First-principles data

Crystal & Space group & Case & Functional & Remark & Result & measured \\
\hline
ZrTa4Mo & Amm2 & +3% biaxial strain in the (010) plane, other dimensions held & SCAN+rVV10 & - & density of electronic states g(E) within roughly 0.2 eV on either side of the Fermi level 1.326 states/eV per atom & - \\
β-trisilicon tetranitride & - & - & PBEsol+D3(BJ) & - & mean high-frequency relative permittivity 4.311; n_avg (long-wavelength limit, mean over directions) 2.076; optical birefringence (extraordinary minus ordinary) 0.019 & electronic permittivity = 4, refractive index = 2.05 (β, at 589 nm, in the basal plane) \\
TlNbO4 & P2/c & on the lattice of InNbO4 & DFT-HSE06 & - & mean nearest-neighbour (NN) spacing 1.931 Å; ⟨dNN⟩ (Tl site, 6-fold coordination) 2.211 Å & - \\
MnAg6Pt2 & Immm, No. 71 & FM & DFT-PBEsol & - & magnetic moment per atom 0.5 μ_B/atom & - \\
K2PuCl6 & P-3m1 & - & DFT-PBEsol & doubtful: the gap is so narrow that the bands may be inverted & electron band mass 2.85 m_0 & - \\
Ga4NAs2Bi & R3m, No. 160 & - & vdW-DF2 & - & density of electronic states g(E) within roughly 0.2 eV on either side of the Fermi level 0.163 states/eV per atom & - \\
CaFeSb2 & P4/nmm & at 2 GPa & PBEsol+DMFT & - & largest long-lived d-shell local moment in the paramagnetic state 0.871 μB; largest instantaneous d-electron local moment 1.946 μB; quasi-particle mass in units of the bare band mass 1.753 & - \\
β-gallium monoselenide & P6_3/mmc, No. 194 & - & MACE-MPA-0+D3(BJ) (machine-learned potential) & - & V/N 25 Å³ per atom & volume = 24.24 Å³/atom (diffraction) \\
CaCdPH & P6_3mc, No. 186 & - & MACE-MPA-0 (machine-learned potential) & - & VRH shear modulus G 31.53 GPa; modulus of elasticity (Hill average) 78.45 GPa; elastic stiffness c11 97.07 GPa; elastic stiffness c12 38.82 GPa; elastic stiffness c13 28.74 GPa; elastic stiffness c33 77.93 GPa & - \\
PtZrSnSe6 & P312, No. 149 & lattice fixed to that of HfZrSnSe6 & DFT-HSE06 & - & calculated smallest direct gap 1.461 eV & - \\
HfZr2NiSi4 & Pm & -0.75% biaxial strain in the (010) plane & DFT (LDA) & - & calculated energy gap 0.0 eV & - \\
W2MoTe6 & P-6m2, No. 187 & - & PBE0-1/3 & - & calculated smallest direct gap 2.408 eV & - \\
CoRu5Sn6 & C2/m, No. 12 & (001) in-plane biaxial strain of +1.2% & DFT-r2SCAN & - & density of electronic states g(E) within roughly 0.4 eV on either side of the Fermi level 0.638 states/eV per atom; spin polarization near EF -34.89 %; largest single-site spin moment (m_max) 1.927 μB & - \\
In2Al5P6As & R3m & - & DFT-PBEsol & - & electron band mass 0.34 m_0 & - \\
C6Cl4O2 & P2_1/c, No. 14 & external pressure of 3 GPa & SevenNet-l3i5+D3(BJ) (machine-learned potential) & - & V/N 14 Å³ per atom & C6Cl4O2 (P21/c) at ambient pressure: volume = 17.01 Å³/atom (100 K, diffraction) \\
Ba2MnO3 & P-3m1 & at 16 GPa & DFT-HSE06 & doubtful: two programs disagree under PBEsol & calculated energy gap 1.9 eV & - \\